{"compound": "Cd7S5Se2", "space_group": "R3m", "method": "PET-OMAD-S (machine-learned potential)", "lowest optical phonon at the zone centre (negative if imaginary) [cm⁻¹]": 20.15, "mean lattice thermal conductivity at 300 K [W/(m K)]": 6.871, "lattice thermal conductivity across the c axis at 300 K [W/(m K)]": 7.015, "lattice thermal conductivity along the c axis at 300 K [W/(m K)]": 6.584, "mean lattice thermal conductivity at 300 K with a single isotope of each element [W/(m K)]": 7.098}
{"compound": "AsInZr2", "space_group": "R3m", "method": "r²SCAN+SOC", "volume [Å³ per atom]": 22.5}
{"compound": "BiInNi", "space_group": "F-43m", "method": "BLYP", "density of states within about 0.2 eV of the Fermi level [states/eV per atom]": 0.502, "mean Fermi velocity [10⁵ m/s]": 6.986}
{"compound": "AsRuZn", "space_group": "P4/nmm", "method": "r2SCAN", "density of states within about 0.2 eV of the Fermi level [states/eV per atom]": 0.414, "Drude plasma energy (mean over directions) [eV]": 4.371, "Drude plasma energy (in the basal plane) [eV]": 4.603, "Drude plasma energy (along c) [eV]": 3.868, "resistivity times mean free path, ρλ (mean over directions) [10⁻¹⁶ Ω m²]": 14.54, "resistivity times mean free path, ρλ (in the basal plane) [10⁻¹⁶ Ω m²]": 13.00}
{"compound": "Al3GaN4", "space_group": "P-43m", "system": "biaxially strained by +0.75% in the (111) plane", "experiment": "Al0.75Ga0.25N (alloy, wurtzite, P63mc): band gap = 5.25 eV (film, 300 K, deep-UV photoluminescence)", "method": "TASK", "calculated smallest direct gap [eV]": 4.619}
{"compound": "Ag2CdGeTe4", "space_group": "I-42m", "method": "r2SCAN", "remark": "doubtful: the gap is so narrow that the bands may be crossed or inverted", "calculated band gap [eV]": 0.09}
{"compound": "Al2Au2BaMg", "space_group": "P-3m1", "method": "HISS+SOC", "density of states within about 0.2 eV of the Fermi level [states/eV per atom]": 0.324}
{"compound": "SrRh2As2", "space_group": "I4/mmm", "system": "+2.4% uniaxial strain along [001]", "experiment": "unstrained SrRh2As2 (I4/mmm): a = 4.112, c = 11.431 Å (single crystal, single-crystal X-ray diffraction)", "method": "r2SCAN", "lattice constant a [Å]": 4.012, "lattice constant c [Å]": 12.51, "density [g/cm³]": 7.312, "mean distance to the nearest neighbour [Å]": 2.623, "shortest distance from As to its first shell of neighbours [Å]": 2.449, "longest distance from As to its first shell of neighbours [Å]": 2.449}
{"compound": "IrLaSb", "space_group": "I4_1md", "method": "HISS", "density of states within about 0.2 eV of the Fermi level [states/eV per atom]": 0.318}
{"compound": "OZn", "space_group": "P3m1", "system": "biaxially strained by +2.4% in the (0001) plane", "experiment": "unstrained OZn (P63mc): volume = 11.90 Å³/atom (293 K, diffraction)", "method": "PBEsol", "volume [Å³ per atom]": 12.1}
{"compound": "Mg3Sn3Zn2O8", "space_group": "P4mm", "method": "HSE06", "calculated smallest direct gap [eV]": 2.675, "hole mass (harmonic mean over directions) [m_e]": 1.925}
{"compound": "NiSi2Sr", "space_group": "R3m", "method": "PBEsol", "elastic Debye temperature [K]": 392.7}
{"compound": "IO6PtRb", "space_group": "P312", "system": "biaxially strained by -1.6% in the (11-20) plane", "method": "PBEsol", "lowest optical phonon at the zone centre (negative if imaginary) [cm⁻¹]": 71.65, "mean electronic relative permittivity": 4.200, "long-wavelength refractive index (mean over directions)": 2.049}
{"compound": "Li2Ta3", "space_group": "I4/mmm", "method": "PBEsol", "lowest optical phonon at the zone centre (negative if imaginary) [cm⁻¹]": 91.21}
{"compound": "CaNNiP", "space_group": "P4/nmm", "method": "LDA", "calculated band gap [eV]": 0.00}
{"compound": "Cl4OOsTl", "space_group": "C2/m", "system": "biaxially strained by +1% in the (100) plane", "method": "rVV10", "remark": "without LO-TO splitting", "highest zone-center phonon [cm⁻¹]": 673}
{"compound": "Pt2SeS", "space_group": "Fmmm", "method": "r2SCAN", "formation energy [eV per atom]": -0.44}
{"compound": "Al2As3Ga2Sb", "space_group": "R3m", "method": "TASK", "calculated smallest direct gap [eV]": 0.838}
{"compound": "AsO3Sc", "space_group": "R3m", "method": "r²SCAN+D3(BJ)-ATM", "calculated band gap [eV]": 4.63}
{"compound": "AlInN4Sc2", "space_group": "P4mm", "method": "PET-OMat-S (machine-learned potential)", "lowest optical phonon at the zone centre (negative if imaginary) [cm⁻¹]": -180.7}
{"compound": "AlGa3N4", "space_group": "R3m", "system": "-0.8% axial strain in the [11-20] direction", "method": "PET-OMat-S (machine-learned potential)", "lowest optical phonon at the zone centre (negative if imaginary) [cm⁻¹]": 104.7}
{"compound": "Mo2Ru", "space_group": "Cmme", "method": "HSE06", "calculated band gap [eV]": 0.00}
{"compound": "CaCu2S3SeSi", "space_group": "Cm", "method": "r2SCAN", "lowest optical phonon at the zone centre (negative if imaginary) [cm⁻¹]": 56.42, "mean electronic relative permittivity": 6.357, "long-wavelength refractive index (mean over directions)": 2.521}
{"compound": "CoITe", "space_group": "Pmmn", "method": "r²SCAN+rVV10", "density of states within about 0.2 eV of the Fermi level [states/eV per atom]": 0.339}
{"compound": "CNNbZr", "space_group": "Pmm2", "method": "HSE06", "lowest optical phonon at the zone centre (negative if imaginary) [cm⁻¹]": 159.6}
{"compound": "Mo2Ta3W", "space_group": "P4/mmm", "method": "WC", "density of states within about 0.2 eV of the Fermi level [states/eV per atom]": 0.678}
{"compound": "monoclinic Ga2O3", "system": "-1% axial strain in the [010] direction", "method": "WC", "energy relative to the unstrained cell [meV/atom]": 0.868, "uniaxial stress, positive in tension [GPa]": -2.561}
{"compound": "AgLiS", "space_group": "F-43m", "method": "HSEsol", "elastic constant C44 [GPa]": 23.59, "Poisson's ratio (Hill average)": 0.328, "longitudinal speed of sound in a polycrystal [km/s]": 4.380, "transverse speed of sound in a polycrystal [km/s]": 2.216, "elastic Debye temperature [K]": 286.4}
{"compound": "IrPdTi4", "space_group": "P4/mmm", "method": "PBEsol", "volume [Å³ per atom]": 15.2}
{"compound": "Cu2Zn3", "space_group": "P-3m1", "method": "rSCAN", "density of states within about 0.2 eV of the Fermi level [states/eV per atom]": 0.339}
{"compound": "chalcopyrite CdP2Sn", "space_group": "I-42d", "system": "[001], [100] shear strain component = +4.5%", "method": "r2SCAN", "lowest optical phonon at the zone centre (negative if imaginary) [cm⁻¹]": 59.46}
{"compound": "Co3IrNb2", "space_group": "R-3m", "method": "PET-OMat-S (machine-learned potential)", "formation energy [eV per atom]": -0.23}